BeCdHgTe3 in Cm | TM | cell volume per atom 29.7 Å^3/atom
alpha-magnesium metal, ε_[11-20] = -2.4%, uniaxial | CHGNet 0.3.0 (machine-learned potential) | cell volume per atom 22.7 Å^3/atom; vs measured: unstrained Mg (P63/mmc): volume 23.24 Å³/atom (diffraction)
AgCd2GaO4 in I-42m | HSE06 | cell volume per atom 15.0 Å^3/atom
SnGe3O6 in R3 | r2SCAN+rVV10 | cell volume per atom 14.2 Å^3/atom
tungsten molybdenum chromium carbide (WMoCrC3) in No. 174 | vdW-DF3-opt2 | cell volume per atom 9.7 Å^3/atom
Zn2Cd2S3Se in No. 35, ε_[010] = +1.2%, uniaxial | LDA | cell volume per atom 22.2 Å^3/atom
rubidium tin hydride (RbSnH) in No. 11 | PBEsol | cell volume per atom 29.2 Å^3/atom
L12 Pt3Cr | PBEsol | cell volume per atom 14.4 Å^3/atom; vs measured: volume 14.52 Å³/atom (diffraction)
Sr2Ag3In in Cm | HSE06 | cell volume per atom 27.5 Å^3/atom
MgH2 in Pnma | r2SCAN | cell volume per atom 8.1 Å^3/atom; vs measured: MgH2 (P42/mnm): volume 10.27 Å³/atom (diffraction)
BaMgPd2Al2 intermetallic in No. 164 | r2SCAN+SOC | cell volume per atom 22.4 Å^3/atom
Al3BP3As in Pmm2, -1% biaxial strain in the (001) plane | PET-OMat-S (machine-learned potential) | cell volume per atom 18.6 Å^3/atom
L11 PtCu in R-3m, +4.5% biaxial strain in the (11-20) plane | PBEsol | cell volume per atom 14.2 Å^3/atom
Si4C3Ge in No. 121 | PBEsol | cell volume per atom 12.5 Å^3/atom
molybdenum trisulphide in No. 74 | SCAN+rVV10 | cell volume per atom 18.9 Å^3/atom
tantalum boride (Ta3B4) in No. 71 | GAM | cell volume per atom 10.0 Å^3/atom; vs measured: volume 10.30 Å³/atom (diffraction)
AlInBeTeSe3 in No. 1 | r2SCAN | cell volume per atom 26.0 Å^3/atom
Bi2Pb2STe4 in No. 160 | LDA | cell volume per atom 31.7 Å^3/atom
Zr2In in I4/mmm | HSE06 | cell volume per atom 22.6 Å^3/atom
CoPt3Ni4 in P4/mmm | MACE-MPA-0 (machine-learned potential) | cell volume per atom 12.9 Å^3/atom
SrNiTeO6 in P312, +2.4% biaxial strain in the (0001) plane | SevenNet-0+D3(BJ) (machine-learned potential) | cell volume per atom 13.6 Å^3/atom
NiCaGeH in No. 129 | BEEF-vdW | cell volume per atom 16.0 Å^3/atom; vs measured: volume 15.56 Å³/atom (diffraction)
GaO in Imm2 | PBEsol | cell volume per atom 15.3 Å^3/atom
Pd4Mo intermetallic in No. 166 | MACE-MPA-0 (machine-learned potential) | cell volume per atom 15.7 Å^3/atom
Ti4CoCuAl4 intermetallic in No. 38 | EAM (force field) (remark: doubtful: it relaxed to a cell whose proportions differ from the given one's by over 8%) | cell volume per atom 16.1 Å^3/atom
MnP-type tungsten phosphide, -2% isotropic strain within the (010) plane | r2SCAN | cell volume per atom 14.2 Å^3/atom; vs measured: unstrained WP (Pnma): volume 14.39 Å³/atom (diffraction)
hafnium copper phosphide (HfCuP) in No. 187 | MS-B86bl | cell volume per atom 14.6 Å^3/atom
Sn2La2S3OCl2 in No. 6 | HSE06 | cell volume per atom 29.9 Å^3/atom
RuCo3Al4 intermetallic in No. 123 | PET-OMat-S (machine-learned potential) | cell volume per atom 12.1 Å^3/atom
potassium rubidium thallium sulfide (K3RbTl4S4) in No. 156 | LDA | cell volume per atom 29.9 Å^3/atom
PtNiSi2 in Pmc21 | MACE-MPA-0 (machine-learned potential) | cell volume per atom 13.7 Å^3/atom
WTa2VC3 in R3m | SevenNet-0 (machine-learned potential) | cell volume per atom 11.7 Å^3/atom